Calculated properties

We ran PET-OMat-S (machine-learned potential) on IrPtAl2 (P4/mmm) and found that its bulk modulus K is 200 GPa.

When cubic beryllium molybdate (F-43m, No. 216) is calculated with DFT (PBEsol), the bulk modulus K is 85 GPa.

When Ti2VCN2 (I4/mmm) is calculated with PET-MAD-S 1.6 (machine-learned potential), the bulk modulus K is 254 GPa.

We ran PET-OMAD-S (machine-learned potential) on L12-ordered Au3Cu and found that its bulk modulus K is 156 GPa.

When hexagonal VTaC2 (vanadium tantalum carbide) (P-6m2, No. 187) is calculated with r2SCAN meta-GGA, the bulk modulus K is 257 GPa.

We ran GFN1-xTB (tight binding) on monoclinic B4P3N (Cm, No. 8) and found that its bulk modulus K is 187 GPa.

When K2Li2TeS (Imma) is calculated with DFT-LDA, the bulk modulus K is 27 GPa.

We ran PET-OMAD-S (machine-learned potential) on NaAg3Cl4 (Pm-3m) and found that its bulk modulus K is 48 GPa.

When tetragonal RuCoNiAl3 intermetallic (P4mm, No. 99) is calculated with DFT (PBEsol), the bulk modulus K is 192 GPa.

We ran PET-OMAD-S (machine-learned potential) on cubic Cu3AgI4 (copper silver iodide) (P-43m, No. 215) and found that its bulk modulus K is 44 GPa.

When zircon-type yttrium arsenate is calculated with DFT (PBEsol), the bulk modulus K is 137 GPa. In the lab, it shows a bulk modulus of 142 GPa (zircon, powder, 300 K, high-pressure XRD).

We ran DFT (PBEsol) on hexagonal ordered Mg0.5Zn0.5O (P-6m2, No. 187) (-3% (0001) biaxial strain) and found that its bulk modulus K is 160 GPa.

We ran DFT (PBEsol) on Ca2AsI (R-3m) and found that its bulk modulus K is 34 GPa.

We ran DFT (PBEsol) on tetragonal ordered Ga0.75Al0.25Sb (P-4m2, No. 115) and found that its bulk modulus K is 53 GPa.

When tetragonal TiWC (titanium tungsten carbide) (I-4m2, No. 119) is calculated with r2SCAN meta-GGA, the bulk modulus K is 227 GPa.

When CsCl-type ruthenium aluminide is calculated with DFT (PBE), the bulk modulus K is 204 GPa. In experiments on it, the bulk modulus is 208 GPa.

When B2 AgMg (Pm-3m, No. 221) is calculated with DFT (PBEsol), the bulk modulus K is 73 GPa. In experiments on AgMg (Pm-3m), the bulk modulus is 68.6 GPa (beta', single crystal, 77 K, from single-crystal elastic constants).

When zinc-blende beryllium telluride is calculated with DFT-LDA, the bulk modulus K is 65 GPa. In experiments on it, the bulk modulus is 66.8 GPa.

When B2 NiGa (Pm-3m) is calculated with PET-OMAD-S (machine-learned potential), the bulk modulus K is 153 GPa.

We ran DFT (PBEsol) on tetragonal GaBAs2 (P-4m2, No. 115) (-2.4% (001) biaxial strain) and found that its bulk modulus K is 111 GPa.

We ran PET-OMAD-S (machine-learned potential) on cubic Li2MgTl intermetallic (Fm-3m, No. 225) and found that its bulk modulus K is 31 GPa.

When rhombohedral CdSnF6 (cadmium tin fluoride) (R-3, No. 148) is calculated with PET-OMAD-S (machine-learned potential), the bulk modulus K is 15 GPa.

When RuCu2Al (P-3m1) is calculated with PET-MAD-S 1.6 (machine-learned potential), the bulk modulus K is 156 GPa.

When rhombohedral PdCdF6 (palladium cadmium fluoride) (R-3, No. 148) is calculated with DFT (PBEsol), the bulk modulus K is 30 GPa.

We ran DFT (PBEsol) on zinc-blende aluminum phosphide (F-43m, No. 216) and found that its bulk modulus K is 87 GPa. As measured, it has a bulk modulus of 95 GPa.

When cubic cesium calcium bromide is calculated with DFT (PBEsol), the bulk modulus K is 22 GPa.

We ran DFT (PBEsol) on wurtzite aluminum arsenide (P63mc, No. 186) and found that its bulk modulus K is 72 GPa. As measured, AlAs (zincblende, F-43m) has a bulk modulus of 74 GPa.

We ran DFT (PBEsol) on zinc-blende GaAs (F-43m) (at 6 GPa) and found that its bulk modulus K is 97 GPa. In the lab, GaAs (cubic, F-43m) at ambient pressure shows a bulk modulus of 75 GPa.

When tetragonal ZrVC2 (zirconium vanadium carbide) (P4/mmm, No. 123) is calculated with r2SCAN meta-GGA, the bulk modulus K is 252 GPa.

When rock-salt BaS (Fm-3m) is calculated with PET-OMAD-S (machine-learned potential), the bulk modulus K is 45 GPa. In the lab, it shows a bulk modulus of 55.1 GPa (diamond-anvil powder XRD).

We ran PET-OMAD-S (machine-learned potential) on tetragonal ordered Zn0.5Hg0.5Se (P-4m2, No. 115) and found that its bulk modulus K is 56 GPa.

We ran DFT (PBEsol) on rhombohedral zinc germanium nitride (R-3m, No. 166) (+2.4% (0001) biaxial strain) and found that its bulk modulus K is 181 GPa.